At the PET-OMAD-S+D3(BJ) (machine-learned potential) level, C5H5FIN (P21/m) shows a volume of 13.0 Å³/atom.
At the HSE06+D3 level, C₈H₆Se₂ (P2₁/c) shows a volume of 12.7 Å³/atom.
According to r2SCAN, YScN₂ (C2/m) (-4.5% uniaxial strain along [010]) has a volume of 12.7 Å³/atom.
According to SOGGA, ordered Ta₀.₆₂₅Nb₀.₃₇₅ (P4/mmm) (+0.75% biaxial strain in the (001) plane) has a volume of 17.6 Å³/atom.
At the PBEsol level, Ca2CuO3 (Immm) shows a volume of 12.2 Å³/atom. Experimentally, it has a volume of 12.56 Å³/atom (diffraction).
According to rev-vdW-DF2, TaW₃Se₈ (P6̄m2) has a volume of 21.0 Å³/atom.
At the PBEsol level, ZrNbGe (I4/mmm) shows a volume of 18.1 Å³/atom.
At the PET-OMat-S (machine-learned potential) level, VFe₂Pd₆ (Fmmm) (-2% uniaxial strain along [001]) shows a volume of 14.4 Å³/atom.
At the LAK level, Hf₂ZrSiO₈ (P4̄2m) shows a volume of 10.6 Å³/atom.
At the r2SCAN level, Be4OsGe (F-43m) shows a volume of 9.6 Å³/atom.
At the r2SCAN0 level, Cu₂HgSiSe₄ (I4̄2m) shows a volume of 22.3 Å³/atom.
According to r2SCAN, AgCuBi (I4/mmm) (+2.4% uniaxial strain along [100]) has a volume of 20.4 Å³/atom.
At the r2SCAN+rVV10 level, ordered WSe₀.₂₅Te₁.₇₅ (Pm) shows a volume of 25.2 Å³/atom.
At the r2SCAN level, CaMn2NbO6 (P1) shows a volume of 11.8 Å³/atom.
At the MACE-MPA-0 (machine-learned potential) level, Hg₂GeTe₄ (I4̄) (-2% biaxial strain in the (100) plane) shows a volume of 34.3 Å³/atom.
According to MACE-MPA-0 (machine-learned potential), wurtzite CdS (P63mc) (-1% biaxial strain in the (10-10) plane) has a volume of 26.1 Å³/atom. Experimentally, unstrained CdS (P63mc) has a volume of 25.12 Å³/atom (diffraction).
According to PBEsol, ZrS (P4/nmm) (-3% biaxial strain in the (110) plane) has a volume of 16.4 Å³/atom. In the lab, unstrained ZrS (P4/nmm) shows a volume of 19.88 Å³/atom (diffraction).
According to PET-MAD-S 1.6 (machine-learned potential), TaNb2MoC4 (P-1) (C2/m order) has a volume of 11.1 Å³/atom.
According to SevenNet-l3i5 (machine-learned potential), InAl4P4N (Imm2) has a volume of 19.4 Å³/atom.
At the LDA level, Mg₃Zn₂S₂Te₃ (Imm2) shows a volume of 26.4 Å³/atom.
At the r2SCAN level, BaSr₂O₃ (Immm) (Imm2 order) shows a volume of 18.5 Å³/atom.
According to r2SCAN, ScTa₆Nb₂ (P3̄m1) (-1% uniaxial strain along [11-20]) has a volume of 18.5 Å³/atom.
According to r2SCAN, CuAl₂S₃I (Cm) (+1.5% uniaxial strain along [100]) has a volume of 22.6 Å³/atom.
According to PBEsol, K3BSb2 (C2/c) has a volume of 35.8 Å³/atom.